Simulation summary

According to r2SCAN+D3(BJ), C2H10N2O5 [P21212, No. 18] (at 4 GPa) (remark: doubtful: two programs disagree under rVV10) has a unit cell dimension c of 3.311 angstrom. Measurements on C2H10N2O5 (P21212) find a = 8.027, b = 10.298, c = 3.816 Å (diffraction, on the paper's own axes). At the DFT-r2SCAN level, TiRh4Zn2Ge [P4/mmm, No. 123] (-1% biaxial strain in the (001) plane) (remark: doubtful: the k-mesh, or the interpolation on it, may be too coarse) shows a unit cell dimension c of 6.220 angstrom, a shortest Ti–neighbor distance in the first coordination shell of 2.628 angstrom, a d_max from Ti to its first coordination shell of 2.628 angstrom and a lattice strain perpendicular to the (001) planes of 1.341 %. At the DFT-r2SCAN level, CdHg3Zn4Se8 [P3m1] (-1.6% biaxial strain in the (10-10) plane) shows a unit cell dimension c of 27.14 angstrom, a calculated density of 6.536 g cm⁻³, a mean NN distance of 2.507 angstrom, a shortest Hg–neighbor distance in the first coordination shell of 2.613 angstrom, a d_max from Hg to its first coordination shell of 2.629 angstrom and a lattice strain perpendicular to the (10-10) planes of 1.694 %. According to DFT-r2SCAN, Ba2Sc2O5 [C2/m] (remark: doubtful: two programs disagree under PBEsol) has a unit cell dimension c of 6.292 angstrom. At the DFT-HSE06 level, anatase titanium dioxide [I41/amd, No. 141] (-0.5% uniaxial strain along [100]) shows a unit cell dimension c of 9.628 angstrom, a calculated density of 3.908 g cm⁻³, a mean NN distance of 1.924 angstrom, a shortest O–neighbor distance in the first coordination shell of 1.921 angstrom, a d_max from O to its first coordination shell of 1.988 angstrom and an average transverse strain of 0.193 %. When unstrained TiO2 (anatase, I41/amd) is measured, a = 3.78, c = 9.49 Å and the density is 3.84 g/cm³ (theoretical density). According to DFT-r2SCAN, CoIn3 [P42/mnm, No. 136] (+0.8% biaxial strain in the (100) plane) has a unit cell dimension c of 7.135 angstrom, a calculated density of 8.072 g cm⁻³, a mean NN distance of 2.600 angstrom, a shortest In–neighbor distance in the first coordination shell of 2.579 angstrom, a d_max from In to its first coordination shell of 2.731 angstrom and a lattice strain perpendicular to the (100) planes of -0.543 %. When unstrained CoIn3 (P42/mnm) is measured, a = 6.834, c = 7.092 Å (diffraction). At the r2SCAN+rVV10 level, tin monoxide [I4/m, No. 87] (-2.4% biaxial strain in the (100) plane) shows a unit cell dimension c of 3.181 angstrom, a calculated density of 5.395 g cm⁻³, a mean NN distance of 2.105 angstrom, a shortest O–neighbor distance in the first coordination shell of 2.102 angstrom, a d_max from O to its first coordination shell of 2.120 angstrom and a lattice strain perpendicular to the (100) planes of 2.389 %. In experiments on unstrained SnO (P4/nmm), the density is 6.45 g/cm³ (given as specific gravity). At the DFT-r2SCAN level, Co4PtNi4 [I4/mmm, No. 139] (+1.2% uniaxial strain along [100]) shows a unit cell dimension c of 3.540 angstrom, a calculated density of 10.91 g cm⁻³, a mean NN distance of 2.429 angstrom, a shortest Ni–neighbor distance in the first coordination shell of 2.430 angstrom, a d_max from Ni to its first coordination shell of 2.625 angstrom and an average transverse strain of -0.362 %. At the DFT-r2SCAN level, CuAgHgSnTe4 [I-4, No. 82] (+0.75% biaxial strain in the (001) plane) shows a unit cell dimension c of 12.60 angstrom, a calculated density of 6.433 g cm⁻³, a mean NN distance of 2.669 angstrom, a shortest Te–neighbor distance in the first coordination shell of 2.576 angstrom, a d_max from Te to its first coordination shell of 2.878 angstrom and a lattice strain perpendicular to the (001) planes of -0.700 %. According to DFT-r2SCAN, V2GaC [P63/mmc, No. 194] (+1% uniaxial strain along [1-100]) has a unit cell dimension c of 12.74 angstrom, a calculated density of 6.435 g cm⁻³, a mean NN distance of 2.180 angstrom, a shortest Ga–neighbor distance in the first coordination shell of 2.692 angstrom, a d_max from Ga to its first coordination shell of 2.939 angstrom and an average transverse strain of -0.220 %. Experiment gives unstrained V2GaC (P63/mmc) a = 2.937, c = 12.875 Å (295 K, powder XRD) and a density of 6.39 g/cm³ (theoretical density from lattice parameters). According to DFT-r2SCAN, TcAgF6 [R-3] has a unit cell dimension c of 14.96 angstrom, a calculated density of 4.673 g cm⁻³ and a mean NN distance of 1.946 angstrom. At the DFT-PBEsol level, IrCu2Ni [I4/mmm, No. 139] (-1.6% biaxial strain in the (100) plane) shows a unit cell dimension c of 7.209 angstrom, a calculated density of 13.28 g cm⁻³, a mean NN distance of 2.523 angstrom, a shortest Cu–neighbor distance in the first coordination shell of 2.516 angstrom, a d_max from Cu to its first coordination shell of 2.593 angstrom and a lattice strain perpendicular to the (100) planes of 2.446 %. At the DFT-r2SCAN level, CsHP2MoO9 [P21/c, No. 14] (remark: doubtful: two programs disagree under PBEsol) shows a unit cell dimension c of 10.01 angstrom. In experiments on CsHP2MoO9 (P21/c), a = 6.265, b = 14.231, c = 9.67 Å (single crystal, single-crystal X-ray diffraction, on the paper's own axes). According to DFT-HSE06, ordered Mg0.5Cd0.5S [P3m1, No. 156] (+1% biaxial strain in the (10-10) plane) has a unit cell dimension c of 6.692 angstrom, a calculated density of 3.428 g cm⁻³, a mean NN distance of 2.486 angstrom, a shortest Mg–neighbor distance in the first coordination shell of 2.467 angstrom, a d_max from Mg to its first coordination shell of 2.484 angstrom and a lattice strain perpendicular to the (10-10) planes of -1.034 %. According to HSE06+D3, tin diselenide [R-3m, No. 166] (+3% uniaxial strain along [11-20]) has a unit cell dimension c of 19.28 angstrom, a calculated density of 5.557 g cm⁻³, a mean NN distance of 2.676 angstrom, a shortest Se–neighbor distance in the first coordination shell of 2.676 angstrom, a d_max from Se to its first coordination shell of 2.727 angstrom and an average transverse strain of -0.802 %. When unstrained SnSe2 (trigonal, P-3m1) is measured, the density is 6.01 g/cm³. At the r2SCAN+D3(BJ) level, C6H8O4 [P1, No. 1] (at 1 GPa) shows a unit cell dimension c of 8.092 angstrom, a calculated density of 1.623 g cm⁻³, a mean NN distance of 1.093 angstrom, a shortest O–neighbor distance in the first coordination shell of 0.975 angstrom and a d_max from O to its first coordination shell of 1.439 angstrom. Measurements on C6H8O4 (P1) find a = 4.558, b = 4.747, c = 8.15 Å (293 K, X-ray diffraction, on the paper's own axes). According to DFT-r2SCAN, IrPtAg2Al4 [P4mm, No. 99] (-1.5% uniaxial strain along [100]) has a unit cell dimension c of 14.39 angstrom, a calculated density of 9.794 g cm⁻³, a mean NN distance of 2.686 angstrom, a shortest Al–neighbor distance in the first coordination shell of 2.580 angstrom, a d_max from Al to its first coordination shell of 3.173 angstrom and an average transverse strain of 0.562 %. At the DFT-r2SCAN level, Zr3Mn2Pd [P4/mmm, No. 123] (remark: doubtful) shows a unit cell dimension c of 9.721 angstrom. At the DFT-r2SCAN level, Ta2B [I4/mcm] (+1.5% uniaxial strain along [100]) shows a unit cell dimension c of 4.850 angstrom, a calculated density of 15.02 g cm⁻³, a mean NN distance of 2.462 angstrom, a shortest Ta–neighbor distance in the first coordination shell of 2.480 angstrom, a d_max from Ta to its first coordination shell of 3.119 angstrom and an average transverse strain of -0.302 %. In experiments on unstrained Ta2B (I4/mcm), the density is 15.24 g/cm³ (X-ray density). In experiments on unstrained Ta2B (tetragonal, I4/mcm), c = 4.864 Å. At the r2SCAN+rVV10 level, C5H12Te4 [I-4, No. 82] (remark: doubtful) shows a unit cell dimension c of 8.140 angstrom. At the DFT-HSE06 level, CZTS [I-4, No. 82] (+1.6% biaxial strain in the (110) plane) shows a unit cell dimension c of 11.05 angstrom, a calculated density of 4.430 g cm⁻³, a mean NN distance of 2.358 angstrom, a shortest Sn–neighbor distance in the first coordination shell of 2.422 angstrom and a d_max from Sn to its first coordination shell of 2.430 angstrom. As measured, unstrained Cu2ZnSnS4 (tetragonal, I-4) has a = 5.43, c = 10.81 Å and a density of 4.6 g/cm³. According to r2SCAN+D3(BJ), C4H5BrN2O [P-1] (remark: doubtful: two programs disagree under rVV10) has a unit cell dimension c of 7.296 angstrom. At the DFT-r2SCAN level, Pd2Sn3 [P63/mmc, No. 194] (-4.5% biaxial strain in the (10-10) plane) shows a unit cell dimension c of 12.54 angstrom, a calculated density of 9.078 g cm⁻³, a mean NN distance of 2.709 angstrom, a shortest Sn–neighbor distance in the first coordination shell of 2.676 angstrom, a d_max from Sn to its first coordination shell of 3.608 angstrom and a lattice strain perpendicular to the (10-10) planes of 6.063 %. According to DFT-HSE06, KNiO6I [P312] has a unit cell dimension c of 6.118 angstrom, a calculated density of 4.129 g cm⁻³, a mean NN distance of 1.962 angstrom and a shortest O–neighbor distance in the first coordination shell of 1.863 angstrom. According to DFT-HSE06, KInF3 [R3] (remark: doubtful: two programs disagree under PBEsol) has a unit cell dimension c of 16.95 angstrom. According to DFT-PBEsol, MnPd [P4/mmm, No. 123] (+3% biaxial strain in the (001) plane) (remark: not the ground state; doubtful) has a unit cell dimension c of 3.216 angstrom. Measurements on unstrained MnPd (P4/mmm) find a = 2.877, c = 3.585 Å (diffraction). According to DFT-HSE06, Cd6S2SeTe3 [P3m1] (-2.4% biaxial strain in the (10-10) plane) has a unit cell dimension c of 21.25 angstrom, a calculated density of 5.526 g cm⁻³, a mean NN distance of 2.642 angstrom, a shortest Te–neighbor distance in the first coordination shell of 2.766 angstrom, a d_max from Te to its first coordination shell of 2.803 angstrom and a lattice strain perpendicular to the (10-10) planes of 2.463 %. According to DFT-HSE06, Ca4Bi2O [I4/mmm] (+0.5% uniaxial strain along [100]) has a unit cell dimension c of 16.53 angstrom, a calculated density of 5.282 g cm⁻³, a mean NN distance of 2.716 angstrom, a shortest Ca–neighbor distance in the first coordination shell of 2.370 angstrom, a d_max from Ca to its first coordination shell of 2.699 angstrom and an average transverse strain of -0.107 %. In experiments on unstrained Ca4Bi2O (I4/mmm), c = 16.505 Å. At the DFT-r2SCAN level, BaScB2O6 [R-3, No. 148] (+2% uniaxial strain along [1-100]) shows a unit cell dimension c of 16.72 angstrom, a calculated density of 3.776 g cm⁻³, a mean NN distance of 1.595 angstrom, a shortest Ba–neighbor distance in the first coordination shell of 2.964 angstrom, a d_max from Ba to its first coordination shell of 3.399 angstrom and an average transverse strain of -0.720 %. According to DFT-r2SCAN, BaZnSi [P63/mmc, No. 194] (+1.2% biaxial strain in the (10-10) plane) has a unit cell dimension c of 9.956 angstrom, a calculated density of 4.669 g cm⁻³, a mean NN distance of 2.841 angstrom, a shortest Si–neighbor distance in the first coordination shell of 2.501 angstrom, a d_max from Si to its first coordination shell of 2.529 angstrom and a lattice strain perpendicular to the (10-10) planes of -0.599 %. When unstrained BaZnSi (P63/mmc) is measured, a = 4.387, c = 9.683 Å (diffraction). At the DFT-r2SCAN level, ordered Mo0.5W0.5O3 [P4mm, No. 99] (-1% biaxial strain in the (001) plane) (remark: doubtful: two programs disagree under PBEsol) shows a unit cell dimension c of 4.061 angstrom and a shortest Mo–neighbor distance in the first coordination shell of 1.704 angstrom. According to DFT-r2SCAN, AuAl8 [I4/mmm] (+1.5% biaxial strain in the (100) plane) has a unit cell dimension c of 4.036 angstrom, a calculated density of 4.692 g cm⁻³, a mean NN distance of 2.798 angstrom, a shortest Al–neighbor distance in the first coordination shell of 2.794 angstrom, a d_max from Al to its first coordination shell of 2.881 angstrom and a lattice strain perpendicular to the (100) planes of -0.990 %.